DFT (r2SCAN) run on Sc2GeSe (space group R-3m), (10-17) surface finished: work function = 4.30 eV
DFT (r2SCAN) run on Zr2Co2Pb (space group Cmmm) finished: volume per atom = 18.3 A^3/atom
r2SCAN+rVV10 run on alpha-P4S3I2 finished: volume per atom = 28.9 A^3/atom [measured: volume 29.18 Å³/atom (diffraction)]
r2SCAN+rVV10 run on RbHoTe2 (space group R-3m) (remark: 4f moments left out) finished: net spin moment = 0.00 μB per atom
r2SCAN+U run on Ti2VO4 (space group Imma) finished: ρ = 4.54 g/cc, formation energy with respect to competing phases = 89 meV atom⁻¹
DD-RSH-CAM with spin-orbit coupling run on Mg23Zn8SnS32 (space group P-42m) finished: theoretical E_gap = 2.88 eV
r2SCAN+rVV10 run on C14 HfAl2 finished: volume per atom = 17.0 A^3/atom
DFT (r2SCAN) run on Tm2Be2GeO7 (space group P-421m) finished: volume per atom = 10.6 A^3/atom
HSEsol run on AgZn2InTe4 (space group I-42m) finished: E_form = -0.47 eV atom⁻¹
DFT (r2SCAN) run on Hf2SiC (space group P63/mmc) finished: shear modulus = 113 GPa, tensile modulus = 279 GPa
DFT (r2SCAN) run on Bi6O8S (space group R-3) finished: incompressibility = 18 GPa
DFT (r2SCAN) run on CoNiSi (space group Pnma) finished: elongation of the equilibrium morphology = 1.08, flatness of the equilibrium crystal shape = 1, fractional area of the dominant set of symmetry-equivalent faces on the Wulff polyhedron = 27 %, mean surface energy of the equilibrium morphology = 2.10 J m⁻², energy of formation of a 5 nm nanocrystal = -0.243 eV atom⁻¹, Wadell sphericity of the Wulff polyhedron = 0.96